We ran PBEsol on rhombohedral GaIn₄PAs₄ (R3m) (+1.2% uniaxial deformation along [0001]) and found that its volume is 27 Å³ per atom. We ran SevenNet-0 (machine-learned potential) on TiMoNi2Si2 (Pmc21) and found that its shear modulus (Hill average) is 50.42 GPa, its Young's modulus (Hill average) is 138.8 GPa, its Poisson's ratio (Hill average) is 0.377, its longitudinal speed of sound in a polycrystal is 6.140 km/s, its transverse speed of sound in a polycrystal is 2.731 km/s and its elastic Debye temperature is 390.2 K. We ran PBE on tetragonal In₂O₃ (P4̄2₁c) and found that its calculated band gap is 0.7 eV. Experimentally, In2O3 (bixbyite, Ia-3) has a band gap of 2.9 eV. When cubic LuS (Fm3̄m) (constrained to the YS lattice) is calculated with r2SCAN, the calculated band gap is 0.0 eV. When rhombohedral InGa₃O₆ (R3) is calculated with PBEsol, the energy of formation is -1.9 eV per atom. We ran r²SCAN+rVV10 on tetragonal ZrPbO₃ (I4/m) and found that its volume is 17 Å³ per atom. Experimentally, ZrPbO3 (Pbam) has a volume of 14.27 Å³/atom (100 K, diffraction). We ran PBE+D3(BJ) on rhombohedral NiClI (R3m) and found that its energy of formation is -0.5 eV per atom. We ran SevenNet-0 (machine-learned potential) on alpha-Si3N4 (P31c) (-0.5% biaxial strain in the (10-10) plane) and found that its volume is 11 Å³ per atom. As measured, unstrained Si3N4 (P31c) has a volume of 10.49 Å³/atom (diffraction). We ran PBEsol on ScAlO3 (R3c) (-1.5% biaxial strain in the (0001) plane) and found that its lowest optical phonon at the zone centre (negative if imaginary) is 242.8 cm⁻¹, its mean electronic relative permittivity is 4.208, its long-wavelength refractive index (mean over directions) is 2.051 and its birefringence (extraordinary less ordinary index) is -0.053. We ran LDA on orthorhombic Fe₂Sc₃Si₃ (Cmcm) ([100]–[010] shear strain: +2.25%) and found that its calculated band gap is 0.0 eV. We ran HSE06@PBE on SiGe (Cm) (+3% uniaxial strain along [100], other dimensions held) (remark: doubtful: the step to a band edge, which was taken from another method's bands, may not hold here) and found that its calculated smallest direct gap is 0.843 eV. We ran PBEsol on monoclinic Ga₉Pb (C2) and found that its mean distance from the Ga site to its first shell of neighbours is 2.789 Å. We ran PBEsol on monoclinic PdPtTe₄ (C2/m) (biaxially strained by +1.6% in the (001) plane) and found that its lattice constant a is 12.57 Å, its lattice constant b is 4.102 Å, its lattice constant c is 6.944 Å, its density is 9.193 g/cm³, its mean distance to the nearest neighbour is 2.696 Å and its shortest distance from Pd to its first shell of neighbours is 2.694 Å. We ran PBE+U on orthorhombic Fe₂Ca₄O₇ (Cmce) and found that its volume is 13 Å³ per atom. We ran LDA on cubic CrSr₂GeO₆ (Fm3̄m) and found that its net moment is 0.2 μB per atom. When cubic GaIn₃As₄ (P4̄3m) is calculated with LDA (remark: doubtful), the shear modulus (Hill average) is 21.66 GPa, the Young's modulus (Hill average) is 58.33 GPa, the elastic constant C11 is 85.40 GPa, the elastic constant C12 is 52.42 GPa, the elastic constant C44 is 25.99 GPa and the Poisson's ratio (Hill average) is 0.347.